First-principles data

r2SCAN meta-GGA predicts that Lu2CN2O2 [P63/mmc] (keeping the Y2CN2O2 lattice) (remark: without LO-TO splitting) has a highest-frequency Γ mode without LO–TO splitting of 2189 cm^-1.

r2SCAN+D3(BJ) predicts that cubic Ti3Sb has a volume of 17.2 Å³ per atom. As measured, it has a volume of 17.76 Å³/atom (diffraction).

PET-OMAD-S (machine-learned potential) gives Zn4S3Te [R3m] a lowest ω_opt(Γ) (< 0 if imaginary) of 39.63 cm^-1.

HSE06 hybrid DFT predicts that FePt2Pd [P4/mmm] (remark: not the ground state) has a C13 of 180.5 GPa, a C33 of 256.9 GPa, a C44 of 89.02 GPa, a highest spin magnetic moment among all atomic sites of 3.599 μB, a VRH Poisson's ratio of 0.379 and a speed of sound (longitudinal, polycrystalline) of 4.280 km s⁻¹.